Simulation summary

TlZnF₃ (Pm3̄m, cubic)
functional: PBEsol
static dielectric constant: 22.1

CaMg₂N₂ (P3̄m1, trigonal)
functional: DD-RSH-CAM
calculated direct gap Eg,dir: 3.565 eV
experimental value: band gap 3.2 eV (trigonal P-3m1, powder, 300 K, diffuse reflectance)